Calculated properties

At the mBEEF level, a neutral oxygen vacancy (V$_\text{O}$) in BaIrSbO$_6$ in P312, #149 (27-atom cell, from the pure elements) (remark: doubtful: it includes the strain energy of another functional's geometry) shows a formation energy of 3.27 eV.
According to TPSS, the neutral titanium self-interstitial (Ti$_\text{i}$) in Ti$_4$N$_3$ in Cmmm, #65 (28-atom cell, N-rich) (remark: doubtful: it includes the strain energy of another functional's geometry) has a formation energy of 10.22 eV.
At the r²SCAN+D3(BJ)-ATM level, zinc replacing germanium (Zn$_\text{Ge}$) (6-fold site) in monoclinic CaGe$_2$O$_5$ (1 in 8) shows a net spin moment of the cell of 2 μB and a largest spin moment on one atom of 0.680 μB.
According to r2SCAN, the (010) surface plane of MgTiAu$_4$ in Cmmm, #65 (12.9 Å film) has a mean distance to the nearest neighbour of 2.783 Å and a shortest distance between two atoms of 2.759 Å.
At the SevenNet-0 (machine-learned potential) level, a neutral rhodium-on-nickel antisite (Rh$_\text{Ni}$) (next to 4 Nb, 4 Ni and 4 Rh) in Nb$_2$Rh$_3$Ni$_3$ in Pmmm, #47 (32-atom cell, from the pure elements) shows a formation energy of -0.36 eV.
According to PBEsol, BaPtAuBiSb in P21/m has a formation energy of -0.69 eV per atom.
At the PBEsol level, the (11-20) surface plane of Li$_4$SrBi$_2$ in R-3m, #166 (11.9 Å film) shows a surface energy of 0.66 J/m².
At the PBEsol level, the neutral germanium self-interstitial (Ge$_\text{i}$) in Sn$_3$Ge$_8$C$_3$ in Cm, #8 (42-atom cell, from the pure elements) shows a formation energy of 0.81 eV.
According to HSE06, the (11-20) surface plane of HgAsP in P3m1, #156 (7.0 Å film) has a calculated band gap of 0.45 eV.
At the r2SCAN level, TiNi$_3$Si$_8$ in R-3m, #166 shows a formation energy of -0.33 eV per atom.
At the HSE06 level, the (110) surface plane of Y$_5$Ag in P4/mmm, #123 (5.0 Å film) shows a work function of 2.71 eV.
At the r²SCAN0 level, AgCd$_2$GaSe$_4$ in Cm, #8 shows a calculated widest gap near the Fermi level of 1.528 eV and a calculated gap between filled and empty levels of 1.528 eV. When AgCd2GaSe4 (Pmn21) is measured, the band gap is 1.7 eV (293 K, optical absorption edge).
At the vdW-DF-cx level, RhCoAl2 in P4/mmm shows a net magnetic moment of 0.01 μB per atom.
At the PBEsol level, Cs2SrGe2Se4 in C2/m shows a mean electron effective mass of 0.30 electron masses.
According to r2SCAN, a slab model of the (110) surface of RhNiAl$_2$ (about 12 Å thick, with Ga for the outermost Al) has a work function of 4.86 eV.
At the r²SCAN+rVV10 level, the (10-10) surface of CsK2At3 in P-3m1 (9.0 Å film) shows an ionization potential of 4.63 eV.